Pt₉AuSn₂ (space group P4/mmm), +2% biaxial strain in the (001) plane
functional: HSE06 hybrid DFT
volume per atom: 16.1 A^3/atom

TiMnO₃ (space group R3c), -2.4% biaxial strain in the (0001) plane, other dimensions held
functional: DFT (PBEsol)
largest atomic spin magnetic moment: 3.896 Bohr magnetons
strain energy Es: 17.01 meV/atom
average of the two in-plane principal stresses (tension taken as positive): -10.63 GPa
experimental value: unstrained TiMnO3 (R3c): ordered moment = 3.9 μB (for Mn, at 2 K, by neutron diffraction)

LaInAl₂O₆ (space group R32)
functional: r2SCAN meta-GGA
electron effective mass m*: 0.38 m₀

GaBN₂ (space group P3m1)
functional: DFT (PBEsol)
lowest zone-center optical phonon frequency (negative if imaginary): 260.8 cm-1
average ε∞: 5.460
directionally averaged long-wavelength refractive index: 2.337
signed birefringence (nε − nω): 0.085